Computed values

compound, symmetry, case, method, remark, calculated VBM–CBM gap [eV], lab value
HfTiNbGe, P4mm, -, WC, -, 0.0, -
orthorhombic Mg4Sc4ZnAg, "Cmmm, #65", -, HSE, -, 0.0, -
orthorhombic PbZnO2, "Pnma, #62", pressurized to 8 GPa, B3LYP, -, 3.1, -
Ag2ZrCl6, R-3, +1% biaxial strain in the (0001) plane, M08-SO, -, 7.0, -
orthorhombic Zr3CN2, "Immm, #71", -, HSE, -, 0.0, -
rhombohedral gallium sesquioxide, "R3m, #160", (0001) plane strained biaxially by -1%, BEEF-vdW, -, 1.9, "unstrained Ga2O3 (monoclinic, C2/m): band gap = 4.9 eV"
Hf3AlN2, Immm, -, r²SCAN, -, 0.0, -
Mg3ZnGe4O12, C2, -, evGW0@PBEsol, -, 5.1, -
tetragonal TaCo2Ru, "P4/mmm, #123", -, HSE, -, 0.0, -
rhombohedral Pb2CdSnS4, "R3m, #160", fixed Pb2CdSnSe4 cell, HSE, "doubtful: a control may not isolate what it is meant to, or may not be quite as described", 1.3, -
tetragonal CsZn4P3, "P4/mmm, #123", under uniaxial strain of +2.4% in the [001] direction, PBEsol+D3(BJ), -, 0.3, -
B2 PdCu, Pm-3m, -, HSE, -, 0.0, "band gap = 0 eV (metallic, no gap)"